DFT results

Crystal  Symmetry  Theory  Result  experiment
Zr8Pt2CuNi  #139  MACE-MPA-0 (machine-learned potential)  modulus of rigidity (Hill average) 56.76 GPa; polycrystalline Young's modulus (Hill) 150.9 GPa; max. Γ phonon freq. (computed cell) 217.1 cm⁻¹; E_mix (ref. Zr4PtCu and Zr4PtNi, both P4/mmm) 1.520 meV per atom; Poisson's ratio (Hill) 0.330; longitudinal wave speed c_L in a polycrystal 5.046 km/s  -
Ba3TiSn2O9  #164  SevenNet-l3i5 (machine-learned potential)  modulus of rigidity (Hill average) 92.43 GPa; polycrystalline Young's modulus (Hill) 229.3 GPa; elastic tensor component C11 273.0 GPa; elastic tensor component C12 86.39 GPa; elastic tensor component C13 82.22 GPa; elastic tensor component C33 278.4 GPa  -
In2Ga4PSb5  #156  GGA-PBEsol  modulus of rigidity (Hill average) 27.92 GPa; polycrystalline Young's modulus (Hill) 70.87 GPa; elastic tensor component C11 92.05 GPa; elastic tensor component C12 34.45 GPa; elastic tensor component C13 24.54 GPa; elastic tensor component C33 109.5 GPa  -
yttrium orthoaluminate (YAlO3)  #11  MACE-MPA-0 (machine-learned potential)  modulus of rigidity (Hill average) 57.06 GPa; polycrystalline Young's modulus (Hill) 149.8 GPa; Poisson's ratio (Hill) 0.313; longitudinal wave speed c_L in a polycrystal 7.272 km/s; aggregate shear-wave velocity V_S 3.797 km/s; θ_D from elastic constants 527.9 K  YAlO3 (Pnma): longitudinal speed of sound 8.13 km/s (at room temperature, from the elastic moduli and density); YAlO3 (perovskite structure, Pnma): transverse speed of sound 4.57 km/s (polycrystal)